{"formula": "SrGeP₂O₈", "sg": "#12", "case": "+1% [010] uniaxial strain, lateral dimensions fixed", "xc": "RS-DDH", "theoretical direct gap Eg,dir [eV]": 8.333}
{"formula": "InSbS₃", "sg": "#36", "case": "using the InAsS₃ cell parameters", "xc": "DD-r2SCANH+SOC", "theoretical direct gap Eg,dir [eV]": 1.821}
{"formula": "K₂AgRhH₆", "sg": "#164", "xc": "HISS", "theoretical direct gap Eg,dir [eV]": 3.609, "isotropic shear modulus μ (Hill approximation) [GPa]": 11.12, "Hill-averaged Young's modulus [GPa]": 28.53, "elastic modulus C11 [GPa]": 35.97, "elastic modulus C12 [GPa]": 10.75, "elastic modulus C13 [GPa]": -0.06}
{"formula": "FrTl2NbS4", "sg": "I-42m", "case": "-1.6% uniaxial strain along [110]", "xc": "HSE", "theoretical direct gap Eg,dir [eV]": 3.317}
{"formula": "ZnAgVO₄", "sg": "#82", "xc": "HSE", "theoretical direct gap Eg,dir [eV]": 4.075, "harmonic mean of the directional hole effective masses [m_0]": 1.954}
{"formula": "pyrochlore-type scandium pyrosilicate", "xc": "HSE", "theoretical direct gap Eg,dir [eV]": 5.783}
{"formula": "LiAlSe2", "sg": "I-42d", "xc": "CAM-B3LYP", "theoretical direct gap Eg,dir [eV]": 6.808, "experimental value": "LiAlSe2 (Pna21): band gap 3.6 eV (powder, optical band gap)"}
{"formula": "hafnium zirconate (HfZrO₄)", "sg": "#65", "case": "at a pressure of 9 GPa", "xc": "revM06", "theoretical direct gap Eg,dir [eV]": 7.553}